Simulation summary

Within r²SCAN, cubic AlBiO3 is found to have a V/N of 11 Å³/atom. Co2NiCu in P21/m, #11 (-3% uniaxial deformation along [100]) was studied in r²SCAN, where its V/N equals 11 Å³/atom. Within HISS, SrY3Mg4 in P4/mmm, #123 is found to have a V/N of 30 Å³/atom. ordered Hf0.75Zr0.25S2 in R-3m, #166 (+2.4% uniaxial deformation along [1-100]) was studied in r2SCAN+D3(BJ), where its V/N equals 23 Å³/atom. P4SeO7 in P-1, #2 was studied in rev-vdW-DF2, where its V/N equals 16 Å³/atom. ScCuSSe in C2/m, #12 was studied in PET-OMAD-S (machine-learned potential), where its V/N equals 19 Å³/atom. When LiCrS2 (P-3m1) is measured, the volume is 15.57 Å³/atom (diffraction). Within PBEsol, LiCrS2 in P-3m1, #164 (remark: not the ground state) is found to have a V/N of 15 Å³/atom. Within PBEsol, Ca4As2HBr in R3m, #160 (ordered R3m structure with 20% unlike-atom pairs) is found to have a V/N of 25 Å³/atom.